First-principles data

## AgSbPCl (Amm2, No. 38)
PBE+D3(BJ) results
lattice constant a: 3.978 Å
lattice constant b: 3.800 Å
lattice constant c: 22.53 Å
density: 5.773 g/cm³
mean distance to the nearest neighbour: 2.621 Å
shortest distance from Sb to its first shell of neighbours: 2.634 Å

## SrHfO3 (strontium hafnate) (Cmcm, No. 63)
DFT (PBE) results
electron effective mass: 0.58 m_e

## CaAl2PbO6 (P4/mmm)
MACE-MPA-0 (machine-learned potential) results
lowest optical phonon at the zone centre (negative if imaginary): -72.11 cm⁻¹

## In6As3SbP2 (P31m, No. 157)
DFT (PBEsol) results
volume: 28.1 Å³/atom

## PbSiCO (P3m1, No. 156)
DFT-LDA results
volume: 14.1 Å³/atom

## ordered CdS0.6Se0.4 (R3m, No. 160), (0001) biaxial strain, ε∥ = +3%, ε⊥ = 0
DFT (PBEsol) results
mean distance to the nearest neighbour: 2.590 Å
shortest distance from Cd to its first shell of neighbours: 2.559 Å
longest distance from Cd to its first shell of neighbours: 2.675 Å

## ScLiK2Cl6 (Fm-3m, No. 225)
DFT-LDA results
calculated smallest direct gap: 3.634 eV

## AlBP2 (P-6m2, No. 187)
r2SCAN meta-GGA results
calculated smallest direct gap: 1.152 eV

## IrAgRuAl9 (P4mm)
DFT-LDA results
formation energy: -0.25 eV/atom

## LiFeC2O6 (R32)
DFT (PBE) results
density: 3.017 g/cm³
mean distance to the nearest neighbour: 1.469 Å
lattice constant a: 4.633 Å
lattice constant c: 16.24 Å
mean distance from the Fe site to its 6 nearest neighbours: 2.070 Å

## BiNbO4 (bismuth niobate) (Cmmm, No. 65)
MACE-MPA-0 (machine-learned potential) results
remark: without LO-TO splitting
highest zone-center phonon: 707 cm-1
experiment: BiNbO4 (Pnna): highest zone-centre phonon = 894 cm⁻¹ (powder, Raman scattering at room temperature)

## Sn2Co2CuAg3 (Amm2, No. 38), uniaxial strain ∥ [100]: -1.5%
DFT (PBEsol) results
density of states within about 0.2 eV of the Fermi level: 0.799 states/eV per atom
spin polarisation near the Fermi level: -49.18 %
largest spin moment on one atom: 1.178 μB
energy relative to the unstrained cell: 1.689 meV/atom
uniaxial stress, positive in tension: -1.975 GPa

## InScLi2I6 (Fm-3m, No. 225)
HSE06 hybrid DFT results
calculated band gap: 2.31 eV

## SnZr2CGe2 (I-4m2)
DFT (PBEsol) results
volume: 23.2 Å³/atom

## MnP-type vanadium arsenide, ε_biax = +2% in the (010) plane
DFT-LDA results
density of states within about 0.2 eV of the Fermi level: 0.643 states/eV per atom

## Hg6SSe2Te3 (P3m1)
optB88-vdW results
calculated band gap: 0.00 eV